K₃TiCl₃F₃ (Cmm2, no. 35)
functional: r2SCAN+U
volume: 23 Å³/atom

anatase-type SnO₂
functional: HSE06
formation energy: -1.6 eV/atom
measured: SnO2 (rutile, P42/mnm): formation enthalpy = -138.8 kcal/mol

orthorhombic LaYO₃ (Pnma, no. 62)
functional: r²SCAN
volume: 15 Å³/atom

RbEuBr₃ (Pnma, no. 62)
functional: HSE06
calculated band gap: 3.3 eV

Li₂MnNi₄In₃ (R3m, no. 160)
functional: r²SCAN
density: 7.56 g/cm³
energy above competing phases: 66 meV/atom
cohesive energy: 3.43 eV/atom
states at Fermi level: 0.34 per eV per atom

TiWBr₆ (P4₂/m, no. 84)
functional: r2SCAN+U
density: 4.37 g/cm³
energy above competing phases: 35 meV/atom

Cu₃Co₃O₈ (Imm2, no. 44)
functional: r²SCAN
volume: 10 Å³/atom

CaTa₂O₄ (Pnnm, no. 58)
functional: r²SCAN
shear modulus: 113 GPa
Young's modulus: 279 GPa

Cs2V4O11 (C2)
functional: r2SCAN+rVV10
net magnetic moment: 0.0 μB/atom

Na₄BeN₂ (R3̄m, no. 166)
functional: r²SCAN
volume: 15 Å³/atom

LiNiO₂ (C2/m, no. 12)
functional: r2SCAN+U
formation energy: -1.5 eV/atom
measured: LiNiO2 (R-3m): formation enthalpy = -593.2 kJ/mol (powder, 298 K, high-temperature oxide melt drop solution calorimetry)

EuZnSn (Pnma, no. 62)
functional: r²SCAN
largest atomic moment: 6.86 μB
magnetisation: 1.10 T
size of the spin polarisation at Fermi level: 68 %
lead of parallel spins over the best other order: 14 meV per magnetic atom

V3Mo3Si2 (R32)
functional: r²SCAN
net magnetic moment: 0.0 μB/atom

LiTaO₂ (P6₃/mmc, no. 194)
functional: HSEsol
calculated least direct gap: 2.73 eV
calculated band gap with spin-orbit coupling: 2.49 eV
density: 9.86 g/cm³
energy above competing phases: -66 meV/atom

TiFeB (Pnma, no. 62)
functional: PBEsol
largest atomic moment: 0.99 μB
magnetisation: 0.00 T
size of the spin polarisation at Fermi level: 0.0 %
lead of parallel spins over the best other order: -6 meV per magnetic atom

LaBiOSe₂ (P2₁/m, no. 11)
functional: r2SCAN+D4
formation energy: -1.9 eV/atom

Co2Ta9S6 (P-62m)
functional: r²SCAN
calculated band gap: 0.0 eV

L21 Ni₂FeAl
functional: r²SCAN
density: 7.17 g/cm³
energy above competing phases: 48 meV/atom
cohesive energy: 4.74 eV/atom
states at Fermi level: 0.96 per eV per atom

PdGeF₈ (C2/c, no. 15)
functional: PBE
volume: 14 Å³/atom

MnO(OH) (Pnma)
functional: r2SCAN+U+rVV10
density: 4.19 g/cm³
energy above competing phases: 6 meV/atom
measured: density = 4.2 g/cm³ (groutite, given as specific gravity)

Be₂PtS₃ (P4̄m2, no. 115)
functional: r²SCAN
formation energy: -1.0 eV/atom

ordered Cs₀.₅Rb₀.₅CrCl₃ (P4/mmm, no. 123)
functional: r2SCAN+rVV10
density: 3.62 g/cm³
energy above competing phases: 0 meV/atom
cohesive energy: 3.57 eV/atom
states at Fermi level: 0.18 per eV per atom

PtGaI₇ (P1̄, no. 2)
functional: r2SCAN+D4
calculated band gap: 0.9 eV

CsKBiAs (P2₁2₁2₁, no. 19)
functional: HSE06
calculated band gap: 0.8 eV

SrIr₄B₄ (I4/m, no. 87)
functional: r²SCAN
volume: 13 Å³/atom

MnFeCoB (F-43m)
functional: r²SCAN
largest atomic moment: 2.59 μB
magnetisation: 0.00 T
size of the spin polarisation at Fermi level: 0.0 %
lead of parallel spins over the best other order: -16 meV per magnetic atom

Be₃Sc₂S₆ (P2/m, no. 10)
functional: r²SCAN
volume: 18 Å³/atom

AgFe₂GaTe₄ (I4̄2m, no. 121)
functional: r2SCAN+rVV10
density: 5.77 g/cm³
energy above competing phases: 86 meV/atom
cohesive energy: 3.37 eV/atom

TlAgOF₂ (Pnma, no. 62)
functional: r²SCAN
formation energy: -1.3 eV/atom

PbPdO₂ (Imma, no. 74)
functional: r²SCAN
formation energy: -0.9 eV/atom

KAgAl2O4 (R-3)
functional: a learned potential, which relaxed it where DFT didn't
volume, as a learned potential alone relaxes it: 13.67 Å³ per atom
formation energy, as a learned potential alone relaxes it: -2.495 eV per atom
energy above rivals, as a learned potential alone relaxes it: 104 meV per atom

CuAlS2 (Pmc21)
functional: r²SCAN
net magnetic moment: 0.0 μB/atom